{"formula": "pyrite-type NiS2", "sg": "Pa-3", "case": "on the r2SCAN structure", "xc": "r²SCAN with independent particles and HSE06's gap, where absorption reaches 1 per μm", "remark": "by direct transitions alone, 0.30 eV above the indirect gap", "calculated optical band gap energy [eV]": 2.55, "expt.": "band gap 0.3 eV (cubic pyrite, 300 K, optical studies)"}
{"formula": "γ-Bi2WO6", "case": "r2SCAN-optimized structure", "xc": "r²SCAN with independent particles and HSE06's gap, where absorption reaches 1 per μm", "calculated optical band gap energy [eV]": 3.99}
{"formula": "chalcopyrite AgGaTe2", "case": "geometry from r2SCAN plus rVV10 nonlocal correlation", "xc": "r²SCAN with spin-orbit coupling, by independent particles and with the shift to HSE06's gap, where absorption reaches 1 per μm", "calculated optical band gap energy [eV]": 1.19, "expt.": "band gap 1.32 eV"}
{"formula": "bixbyite Y2O3", "case": "r2SCAN-optimized structure", "xc": "r²SCAN with independent particles and HSE06's gap, where absorption reaches 1 per μm", "calculated optical band gap energy [eV]": 5.70, "expt.": "band gap 5.6 eV (approximate value)"}
{"formula": "neodymium vanadium oxide (NdVO4)", "sg": "#141", "case": "r2SCAN-optimized structure", "xc": "r²SCAN with independent particles and HSE06's gap, where absorption reaches 1 per μm", "remark": "4f levels left out", "calculated optical band gap energy [eV]": 4.82, "expt.": "optical gap 3.72 eV (at room temperature, by reflectance and optical absorption, on a single crystal)"}
{"formula": "cubic Rb2TeI6", "case": "geometry from r2SCAN plus rVV10 nonlocal correlation", "xc": "G0W0 and the Bethe-Salpeter equation, for the lowest exciton, which may be dark or indirect", "remark": "estimated for the indirect exciton, with the direct one at 2.44 eV", "calculated optical band gap energy [eV]": 1.90, "expt.": "Rb2TeI6 (P4/mnc): optical gap 1.46 eV (300 K, diffuse reflectance)"}
{"formula": "Ag2WO4", "sg": "Pnn2", "case": "on the r2SCAN structure", "xc": "r²SCAN with independent particles and HSE06's gap, where absorption reaches 1 per μm", "calculated optical band gap energy [eV]": 3.44, "expt.": "optical gap 3.22 eV (at an unstated temperature, on a commercial sample)"}
{"formula": "cesium tin iodide (CsSnI3)", "sg": "#62", "case": "geometry from r2SCAN plus rVV10 nonlocal correlation", "xc": "r²SCAN+rVV10 with independent particles and HSE06's gap, where absorption reaches 1 per μm", "remark": "it relaxed far from the starting structure", "calculated optical band gap energy [eV]": 1.12}
{"formula": "alpha-GaF3", "case": "r2SCAN-optimized structure", "xc": "G0W0 and the Bethe-Salpeter equation, for the lowest exciton, which may be dark or indirect", "calculated optical band gap energy [eV]": 9.04, "expt.": "band gap 9.8 eV"}
{"formula": "rock-salt MnO", "sg": "Fm-3m", "case": "on the r2SCAN+U structure", "xc": "r²SCAN+U with independent particles and HSE06's gap, where absorption reaches 1 per μm", "remark": "by direct transitions alone, 0.79 eV above the indirect gap", "calculated optical band gap energy [eV]": 3.70, "expt.": "band gap 3.6 eV (298 K)"}
{"formula": "alpha-GeSe", "sg": "#62", "case": "geometry from r2SCAN plus rVV10 nonlocal correlation", "xc": "G0W0 and the Wannier-Mott model, for the lowest exciton, which may be dark or indirect", "remark": "with the binding by the Wannier–Mott model", "calculated optical band gap energy [eV]": 1.51, "expt.": "band gap 1.2 eV (optical)"}
{"formula": "α-Cr2O3", "case": "after r2SCAN+U structural relaxation", "xc": "r²SCAN+U with independent particles and G0W0's gap, where absorption reaches 1 per μm", "remark": "by direct transitions alone, 0.06 eV above the indirect gap", "calculated optical band gap energy [eV]": 3.51, "expt.": "band gap 3.3 eV (crystalline)"}